MgCuP [F-43m] by r²SCAN -> mean atomic volume 16 Å³/atom
NiCu3Ag2 [P-3m1] by OFR2 -> mean atomic volume 13 Å³/atom
ZnSc2O [R3m] by LDA -> mean atomic volume 14 Å³/atom
Y3RuZn2 [P4/mmm] by optB88-vdW -> mean atomic volume 22 Å³/atom
InGaSbAs [P4/nmm] by HSE06 -> mean atomic volume 23 Å³/atom
SrCaMgGa [F-43m] by HSE06 -> mean atomic volume 30 Å³/atom
hcp Au [P63/mmc], started as hcp by rSCAN -> mean atomic volume 18 Å³/atom; vs experiment: volume = 17.77 Å³/atom (diffraction)
CaMgSi [F-43m] by TPSS -> mean atomic volume 26 Å³/atom; vs experiment: CaMgSi (Pnma): volume = 22.68 Å³/atom (100 K, diffraction)